DFT results

formula	symmetry	functional	remark	result	experiment
InAlTe2	Pmn2_1, no. 31	hybrid DFT (HSE06)	-	calculated smallest valence-to-conduction band separation at the same k-point 1.77 eV	-
PtCdIn	F-43m, no. 216	PBEsol, harmonic	-	lowest Γ-point optical phonon frequency (PBEsol, negative if imaginary) 132 cm-1; PBEsol wavenumber of the highest mode at q = 0 with no LO-TO correction 142 cm-1; PBEsol-calculated frequency of the lowest-lying cell-doubling phonon (negative for an unstable mode) 47 cm-1; most negative phonon frequency (PBEsol, 0 if no imaginary modes) 0 cm-1; maximum phonon frequency (PBEsol) 166 cm-1; average phonon wavenumber in GGA-PBEsol 110 cm-1	-
AcCrO3	Pm-3m, no. 221	r2SCAN+rVV10	-	enthalpy of formation -3.3 eV atom⁻¹	-
DyThSbO2	P4/nmm, no. 129	DFT (r2SCAN)	4f levels left out	calculated smallest valence-to-conduction band separation at the same k-point 0.53 eV	-
Li2SnTeO6	R3, no. 146	DFT (r2SCAN)	-	atomic volume 10 Å³ per atom	Li2SnTeO6 (Pnn2): volume = 10.89 Å³/atom (diffraction)
LiCaLaSe3	Imm2, no. 44	r2SCAN+rVV10	-	enthalpy of formation -2.1 eV atom⁻¹	-
Heusler Ni2NbGa	Fm-3m, no. 225	DFT (r2SCAN)	-	magnetization M 0.0 Bohr magnetons per atom	-
Ruddlesden-Popper Ba2ZrO4	I4/mmm	r2SCAN+rVV10	-	wavenumber of the softest optical phonon 86 cm-1; frequency of the highest optical mode at the Γ point (LO–TO splitting included) 658 cm-1	-